{"formula": "Mn2CoAl", "sg": "F-43m", "case": "+3% biaxial strain in the (110) plane", "experiment": "unstrained Mn2CoAl (inverse Heusler, F-43m): saturation moment per atom = 0.5 μB", "xc": "r²SCAN", "remark": "doubtful: the run may have ended in a false, metastable or unconverged electronic or spin state", "magnetic moment per atom [μB per atom]": 2.00}
{"formula": "ScMn2Si2", "sg": "I4/mmm", "xc": "r²SCAN", "magnetic moment per atom [μB per atom]": 0.89}
{"formula": "PtNi", "sg": "R3̄m", "case": "using the RuPt cell parameters", "experiment": "unstrained Ni0.5Pt0.5 (alloy, Fm-3m): saturation moment per atom = 0.22 μB (average moment per atom)", "xc": "LDA", "magnetic moment per atom [μB per atom]": 0.49}
{"formula": "PbInFe₂", "sg": "Imm2", "xc": "r2SCAN+rVV10", "magnetic moment per atom [μB per atom]": 1.25}
{"formula": "CuAgCoBr4", "sg": "I-4", "case": "+3% uniaxial strain along [110]", "xc": "r²SCAN", "magnetic moment per atom [μB per atom]": 0.43}
{"formula": "Ni₃Li", "sg": "Pm3̄m", "xc": "LDA", "magnetic moment per atom [μB per atom]": 0.00}
{"formula": "Ga₂NiRh₃", "sg": "P3̄m1", "case": "sheared by +2.25% between the [0001] and [112̄0] axes", "xc": "vdW-DF-cx", "magnetic moment per atom [μB per atom]": 0.15}
{"formula": "VHfS₂Se₂", "sg": "C2/m", "xc": "MS-B86bl", "magnetic moment per atom [μB per atom]": 0.17}